Calculations on SrAl2PtO6 in R-3, rhombohedral with DFT (PBEsol) yield a volume per atom of 12.9 A^3/atom.
With PET-OMat-S (machine-learned potential), we obtain for SrMg2Ag4 in I4/mmm, tetragonal a volume per atom of 21.9 A^3/atom.
Experimentally, Cl (Cmce) has a volume of 27.89 Å³/atom (55 K, diffraction). Calculations on Cl in I4/mmm, tetragonal with rev-vdW-DF2 yield a volume per atom of 22.5 A^3/atom.
Calculations on Ni4CuAl3 in Pmmm, orthorhombic with SG4 yield a volume per atom of 11.5 A^3/atom.
With PET-OMat-S (machine-learned potential), we obtain for Pt9AuSn2 in P4/mmm, tetragonal (+3% biaxial strain in the (001) plane) a volume per atom of 16.7 A^3/atom.
Calculations on LuCoGa5 in P4/mmm, tetragonal with PET-OMat-S (machine-learned potential) yield a volume per atom of 17.0 A^3/atom.
With rev-vdW-DF2, we obtain for TiBr2Cl in Amm2 (+1% biaxial strain in the (100) plane) a volume per atom of 27.4 A^3/atom.
With N12, we obtain for In4Al2NAs5 in P3m1 (-2% biaxial strain in the (0001) plane) a volume per atom of 23.1 A^3/atom.
Calculations on Mg3Pd4Al in I4/mmm, tetragonal with HSE06 hybrid DFT yield a volume per atom of 15.4 A^3/atom.
Calculations on TiMo3 in Fm-3m, cubic (+3% biaxial strain in the (111) plane) with DFT (PBEsol) yield a volume per atom of 15.7 A^3/atom.
With MACE-MPA-0 (machine-learned potential), we obtain for FeCoIn in I4mm, tetragonal a volume per atom of 14.6 A^3/atom.
With DFT (PBEsol), we obtain for Ag2InAlS2TeSe in P1, triclinic a volume per atom of 25.1 A^3/atom.
Calculations on Cd2Al3 in P-3m1, trigonal with r2SCAN meta-GGA yield a volume per atom of 21.3 A^3/atom.
As measured, unstrained YVO4 (I41/amd) has a volume of 13.28 Å³/atom (diffraction). Calculations on zircon-type YVO4 (-1% biaxial strain in the (100) plane) with DFT (PBEsol) yield a volume per atom of 12.9 A^3/atom.
Experimentally, C2H8FN4O4P (Cc) at ambient pressure has a volume of 9.40 Å³/atom (120 K, diffraction). Calculations on C2H8FN4O4P in Cc, monoclinic (at 1.5 GPa) with PET-MAD-S 1.6+D3(BJ) (machine-learned potential) yield a volume per atom of 8.5 A^3/atom.
Measurements on TiCr2 (P63/mmc) at ambient pressure find a volume of 14.05 Å³/atom (diffraction). Calculations on C15 TiCr2 (at 16 GPa) with DFT (PBEsol) yield a volume per atom of 12.2 A^3/atom.